Calculated properties

r2SCAN predicts that a (001)-oriented surface of plutonium monoantimonide (PuSb) in Fm-3m, No. 225 (6.2 Å film) has a surface energy per unit area of 0.51 J/m².
r²SCAN+D3(BJ)-ATM gives Al3As5GaIn3P2 in Cm, No. 8 an average volume per atom of 24.1 Å^3/atom.
When undoped LaVO4 (monoclinic monazite, P21/c) is measured, the band gap is 3.5 eV (powder). HSE06 predicts that a H-on-O substitution (H_O) in tetragonal lanthanum vanadate in I4_1/amd, No. 141 (12.5% H) has a calculated widest band gap in the vicinity of the Fermi level of 2.724 eV, a calculated HOMO-LUMO gap of 2.724 eV, a net spin magnetic moment per cell of 1 μB and a highest spin magnetic moment among all atomic sites of 0.751 μB.
non-SCC DFTB (tight binding) gives pyrite-type N2Si an average volume per atom of 8.8 Å^3/atom.
MACE-MPA-0 (machine-learned potential) gives LiZrCu3Au in R3m (remark: doubtful: the cell and its end members may not have kept one structure) a mixing energy relative to LiZrCu4 and LiZrAu4 in the F-43m structure of -51.43 meV per atom.
rev-vdW-DF2 gives a neutral Zn vacancy (V_Zn) (site 2 of 3) in ordered Cd0.625Zn0.375Se in Cm, No. 8 (32-atom cell, from the pure elements) (remark: doubtful: it includes the strain energy of another functional's geometry) a formation energy E_f of 3.02 eV.
HSE06 predicts that a neutral S vacancy (V_S) (site 2 of 3) in AlCrLa3S7 in P6_3, No. 173 (24-atom cell, from the pure elements) (remark: doubtful: it includes the strain energy of another functional's geometry) has a formation energy E_f of 3.72 eV.
LDA predicts that a (110) slab of AlMnPt2 (about 12 Å thick, with In for the outermost Al) has a DOS near E_F (about ±0.2 eV) of 0.466 states/eV per atom, a spin polarisation of the electronic states near the Fermi level of -20.80 % and a highest spin magnetic moment among all atomic sites of 4.184 μB.
r2SCAN predicts that a neutral Sr vacancy (V_Sr) in Mg5Sr in P4/mmm, No. 123 (54-atom cell) has a mean radial displacement of the defect's first coordination shell (positive outward) of -0.073 Å and a maximum host-atom displacement of 0.234 Å.
PBEsol gives a neutral Sc vacancy (V_Sc) in AgGa2Sc2 in P4/mbm, No. 127 (30-atom cell, from the pure elements) a formation energy E_f of 3.09 eV.
PBEsol gives a N-on-O substitution (N_O) (next to 1 Ge, 1 Hf and 1 Sn) in Ge2HfO8Sn in C2/m, No. 12 (1 in 24) an energy of substitution of 4.79 eV.
LDA predicts that La2Y2LuP5 in C2/m has a DOS near E_F (about ±0.4 eV) of 0.152 states/eV per atom.
PBEsol predicts that Ti2PtAl3 in Cmmm has a wavenumber of the lowest-lying optical phonon at the Brillouin zone centre (negative if imaginary) of 111.5 cm-1.
LDA gives Nb5PtRu6 in Immm, No. 71 a DOS near E_F (about ±0.4 eV) of 0.782 states/eV per atom.
r2SCAN predicts that Pb4S2Se3Sn in R3m, No. 160 has an a-axis lattice constant of 4.288 Å and a c-axis length of 52.52 Å.
PET-MAD-S 1.6 (machine-learned potential) predicts that a Pb-on-Ga substitution (Pb_Ga) (4-fold site) in Au4Ba2Ga3Zn in C222, No. 21 (1 in 9) has an energy of substitution of 0.33 eV.
HSE03 gives the (10-10) surface of Y3Cu2In3 in P-62m (19.4 Å film) (remark: doubtful: it includes the strain energy of another functional's geometry) a surface energy per unit area of 1.33 J/m².
r2SCAN predicts that AsScY (100) in P4/nmm, No. 129 (12.2 Å film) has a workfunction of 3.42 eV.
N12-SX predicts that a (10-10) film of AlSiO3 (about 8 Å thick (on the ordered crystal's own axes), with Te for the outermost O) has a CBM depth below vacuum of 2.45 eV.
MS0 predicts that a neutral Pd vacancy (V_Pd) (next to 4 Cu, 4 Pd and 4 Sn) in CuPd2Sn in P4/mmm, No. 123 (32-atom cell, from the pure elements) (remark: doubtful: it includes the strain energy of another functional's geometry) has a formation energy E_f of 1.40 eV.
PBEsol+D3(BJ) predicts that scheelite-type BiF4Li (101) (14.3 Å film) has an E_vac − E_VBM of 6.91 eV.
PBEsol predicts that SrSbO3 in R3 has a ΔE_f of -2.11 eV per atom.
SevenNet-0 (machine-learned potential) predicts that I4In2Sr (001) in C2/m, No. 12 (16.4 Å film) has a surface energy per unit area of 0.03 J/m².
HSE06 predicts that a H-on-O substitution (H_O) (2-fold site) in ordered Ba1.5Ca0.5GeO4 in P-3m1, No. 164 (1 in 16) has an energy of substitution of 5.66 eV.
rVV10 gives a sheet of BaBi2O4 in C2/m (2 layers) a calculated band gap E_g of 2.38 eV.
PET-OMat-S (machine-learned potential) gives Rh6Ti5V in Immm, No. 71 a modulus of rigidity (Hill average) of 70.25 GPa, a Hill-averaged Young's modulus of 187.4 GPa, a Voigt-Reuss-Hill Poisson ratio ν_VRH of 0.334, a v_L (polycrystal) of 5.754 km s⁻¹, a S-wave velocity of the polycrystalline material of 2.874 km s⁻¹ and an elastic Debye temperature θ_D of 391.2 K.
BEEF-vdW gives beta-nickel(II) pyrophosphate (110) (5.0 Å film) (remark: not the ground state) a total magnetic moment per atom of 0.36 μB/atom.
r²SCAN+D3(BJ) predicts that a P-on-Se substitution (P_Se) (site 3 of 7) in ordered ZrPtS0.5Se3.5 in P3m1, No. 156 (1 in 21) has an energy of substitution of 1.85 eV.
PBEsol gives the (110) surface of half-Heusler NiMnSb in F-43m (6.2 Å film) a mean nearest-neighbor separation of 2.470 Å, a slab thickness d between the centres of the outermost atoms of 4.335 Å and a min. internuclear distance of 2.389 Å.
MACE-MPA-0 (machine-learned potential) gives neutral B in an interstitial position (B_i) in Ag5La in F-43m, No. 216 (24-atom cell, La-rich) a formation energy E_f of 2.01 eV.
r2SCAN predicts that a Pt-on-Al substitution (Pt_Al) (site 2 of 2) in Al4C5Zr2 in R-3m, No. 166 (6.25% Pt) has an a-axis lattice constant of 3.348 Å, a c-axis length of 41.00 Å, a doped-site bond distance d_avg, averaged over the 4 nearest neighbours of 2.121 Å and a volumetric strain based on volume per atom of 0.331 %.
PBEsol gives a neutral Ni vacancy (V_Ni) (site 2 of 3) in AgAl8Ni6Pt in Cmmm, No. 65 (32-atom cell) a DOS near E_F (about ±0.4 eV) of 0.359 states/eV per atom.